{"compound": "yttrium ruthenium boride YRu3B2", "space_group": "P6/mmm", "system": "V_{Y}[0] defect, 36-atom host supercell", "method": "PBEsol", "mean density of states in a window of roughly ±0.4 eV centred on EF [states/eV per atom]": 0.813}
{"compound": "CoAuIn2 intermetallic", "space_group": "Cmmm", "method": "r2SCAN", "remark": "doubtful", "maximum local spin moment [μ_B]": 1.716}
{"compound": "tungsten(IV) sulfide", "system": "V_{W}[0] defect in a sheet, 36-atom simulation cell, biaxially strained in-plane by +1.2%", "method": "LDA", "IP [eV]": 5.84}
{"compound": "cadmium dichloride", "space_group": "R-3m", "system": "2D sheet, 4-layer stack", "method": "LDA (VWN)", "theoretical direct gap Eg,dir [eV]": 3.317, "experiment": "bulk CdCl2 (R-3m): band gap = 6.4 eV (single crystal, near-normal-incidence reflectance)"}
{"compound": "tetragonal tin(II) oxide", "system": "H_{O} defect, -0.75% equibiaxial strain parallel to (001), H doping level 25%", "method": "PBE+D3(BJ)", "a-axis length [angstrom]": 3.808, "cell parameter along the c axis [angstrom]": 4.548, "mean distance between the dopant and its 4 nearest neighbours [angstrom]": 2.297, "atomic volume change ΔΩ/Ω0 [%]": -4.905}
{"compound": "ordered Na0.5Li0.5NbO3", "space_group": "R3", "system": "Mg_{Na} defect, 1/4 substitution", "method": "PBEsol", "theoretical widest band gap in the vicinity of the Fermi level [eV]": 2.771, "theoretical gap between the highest occupied and lowest unoccupied levels [eV]": 0.000}
{"compound": "rokühnite (H4FeO2Cl2)", "system": "V_{O}[0] defect, 36-atom host supercell", "method": "LDA", "theoretical widest band gap in the vicinity of the Fermi level [eV]": 1.023, "theoretical gap between the highest occupied and lowest unoccupied levels [eV]": 0.000}
{"compound": "molybdenum chromium nitride Mo3CrN4", "space_group": "P-3m1", "method": "PBEsol", "mean atomic volume [Å^3/atom]": 9.4}
{"compound": "TaNb2N3", "space_group": "P-6m2", "system": "neutral Ta vacancy, 24-atom cell", "method": "PBE", "average outward displacement of the defect's nearest neighbors [angstrom]": 0.085, "largest displacement magnitude among host-lattice atoms [angstrom]": 0.114}
{"compound": "calcium zinc nitride Ca2ZnN2", "space_group": "I4/mmm", "system": "(110) surface, slab thickness = 10.0 Å", "method": "HSE06", "electron affinity χ [eV]": 2.27}
{"compound": "Cd1 S2 Se1 Zn2", "space_group": "I-4m2", "method": "MS2", "remark": "doubtful: it includes the strain energy of another functional's geometry", "enthalpy of formation [eV/atom]": -0.68}
{"compound": "ordered WSe1.5Te0.5", "space_group": "C2/m", "system": "2D sheet, 2-layer stack", "method": "PBE", "effective mass of electrons [m0]": 0.64}
{"compound": "gold", "space_group": "Fm-3m", "system": "Pd_{Au} defect, 1/27 substitution", "method": "PBE", "remark": "doubtful", "mean density of states in a window of roughly ±0.4 eV centred on EF [states/eV per atom]": 0.371}
{"compound": "SrAuSi3", "space_group": "I4mm", "system": "(100) surface, 6.6 Å film", "method": "BLYP", "mean density of states in a window of roughly ±0.2 eV centred on EF [states/eV per atom]": 0.479}
{"compound": "magnesium palladium oxide MgPdO2", "space_group": "R-3m", "system": "(10-10) surface, slab thickness = 4.4 Å", "method": "PBEsol", "theoretical bandgap energy [eV]": 0.00}
{"compound": "CoNiB2", "space_group": "Amm2", "method": "WC", "theoretical bandgap energy [eV]": 0.00}
{"compound": "AuCuSnBi", "space_group": "P3m1", "method": "PET-OMat-S (machine-learned potential)", "shear modulus (VRH average) [GPa]": 15.33, "Hill-averaged Young's modulus [GPa]": 42.85, "stiffness matrix element C11 [GPa]": 86.70, "stiffness matrix element C12 [GPa]": 64.83, "stiffness matrix element C13 [GPa]": 54.24, "stiffness matrix element C33 [GPa]": 108.4}
{"compound": "titanium tantalum silicide TiTaSi4", "space_group": "F222", "system": "Ti_{Ta}[0] defect, 36-atom host supercell", "method": "PBEsol", "mean density of states in a window of roughly ±0.4 eV centred on EF [states/eV per atom]": 0.278}
{"compound": "ordered Hf0.5Ti0.5Si(010)", "space_group": "Pmc21", "system": "slab thickness = 10.3 Å", "method": "r²SCAN+D3(BJ)-ATM+SOC", "theoretical bandgap energy [eV]": 0.00}
{"compound": "indium gallium oxide InGaO3", "space_group": "R32", "method": "r²SCAN+D3(BJ)", "enthalpy of formation [eV/atom]": -1.95}
{"compound": "C7 Nb1 Si6", "space_group": "R3m", "method": "rev-vdW-DF2", "mean density of states in a window of roughly ±0.4 eV centred on EF [states/eV per atom]": 0.174}
{"compound": "TaWMo intermetallic", "space_group": "Fmm2", "system": "(110) surface, slab thickness = 5.3 Å", "method": "EAM (force field)", "surface formation energy [J m⁻²]": 2.61}
{"compound": "bismuth yttrium lutetium oxide Bi3Y2LuO9", "space_group": "P31m", "method": "SCAN", "remark": "doubtful: it includes the strain energy of another functional's geometry", "enthalpy of formation [eV/atom]": -2.52}
{"compound": "LiBiCl4", "space_group": "C2/m", "system": "sheet, 2 layers", "method": "LDA", "electron affinity χ [eV]": 4.80}